Simulation summary

Experimentally, ZnTe (F-43m) has a band gap of 2.2 eV (approximate). Within LDA, ZnTe [P6422] is found to have a theoretical Eg^dir of 0.576 eV.
Mg2Sc2AlGaO8 [No. 6] was studied in revPBE, where its theoretical Eg^dir equals 4.048 eV.
Within optB88-vdW, InGa7Se8 [No. 156] (-4.5% biaxial strain parallel to (0001)) is found to have a theoretical Eg^dir of 1.374 eV.
Within HSE06+D3(BJ), CdZn2O3 [No. 156] is found to have a theoretical Eg^dir of 1.524 eV.
Within PBEsol, Ta3VO10 [Amm2] (-1.6% biaxial strain in the (001) plane) is found to have a theoretical Eg^dir of 2.145 eV.
In experiments on Ga3AlN4 (alloy, P63mc), the band gap is 3.95 eV (film, 106 nm, 300 K, spectroscopic ellipsometry). Within HSE06@PBE, Ga3AlN4 [No. 156] (ε_biax = +1% in the (10-10) plane, all other strains zero) is found to have a theoretical Eg^dir of 3.434 eV.
PbCdSe2 [No. 8] was studied in mBJ, where its theoretical Eg^dir equals 1.544 eV.
As measured, Sn3N4 (γ, spinel, Fd-3m) has a band gap of 1.55 eV. Within revPBE, beta-Sn3N4 is found to have a theoretical Eg^dir of 0.342 eV.
Within RPBE, SnGeSi4N8 [No. 6] is found to have a theoretical Eg^dir of 2.779 eV.
Experimentally, BN (hexagonal (h-BN), P63/mmc) has a smallest direct gap of 6.4 eV (film, 300 K, photocurrent spectroscopy). Within GW (G₀W₀@LDA), c-BN is found to have a theoretical Eg^dir of 11.04 eV.
Within HSE06@PBE, pyrargyrite Ag3SbS3 [No. 161] is found to have a theoretical Eg^dir of 1.846 eV.
Ge2As2Te5 [No. 164] was studied in HSE03, where its theoretical Eg^dir equals 0.556 eV.
Within HSE06, Y3ScIn4Al4N12 [P3m1] is found to have a theoretical Eg^dir of 2.855 eV.
K3PCl6 [No. 225] was studied in HSE06, where its theoretical Eg^dir equals 3.849 eV.
InGaAl2O6 [No. 146] was studied in LDA, where its theoretical Eg^dir equals 3.017 eV.
Experiment gives WSe2 (P63/mmc) a smallest direct gap of 1.73 eV (2H). 2H-WSe2 [P63/mmc] was studied in B3PW91, where its theoretical Eg^dir equals 2.564 eV.